## CrGe (P213), +1.5% biaxial strain in the (001) plane, other dimensions held
HISS results
total magnetic moment per atom: 2.0 μB per atom

## AgCeO (P4/nmm)
HSE06 hybrid DFT results
total magnetic moment per atom: 0.3 μB per atom

## ErNbAl4 (F-43m)
r2SCAN meta-GGA results
total magnetic moment per atom: 0.5 μB per atom

## NiCo₃ (P6̄m2)
r²SCAN+rVV10 results
total magnetic moment per atom: 1.5 μB per atom

## Mn₂LiIO₆ (R3)
HSE06 hybrid DFT results
total magnetic moment per atom: 0.2 μB per atom

## Fe₂Pt₅Co (I4/mmm)
DFT (PBEsol) results
total magnetic moment per atom: 1.2 μB per atom

## FeSc₃O (Pm3̄m)
r²SCAN+rVV10 results
total magnetic moment per atom: 0.2 μB per atom

## Ni₂Mn₃ (P4/mmm)
DFT (PBEsol) results
remark: doubtful
total magnetic moment per atom: 1.8 μB per atom

## InCoMn₂ (P4mm)
AM05 results
total magnetic moment per atom: 1.4 μB per atom
experimental value: InCoMn2 (F-43m): saturation moment per atom = 0.475 μB (polycrystal, 5 K, SQUID)

## Ir₃Cr (Pm3̄m), +1.5% equibiaxial strain in (110)
LDA (VWN) results
total magnetic moment per atom: 0.3 μB per atom

## Co₂IrTi (P4/mmm), fixed TiIrPt₂ cell
r²SCAN+SOC results
remark: doubtful
total magnetic moment per atom: 0.7 μB per atom

## NiPtFe (I4mm), +0.8% equibiaxial strain in (110)
DFT-LDA results
total magnetic moment per atom: 1.2 μB per atom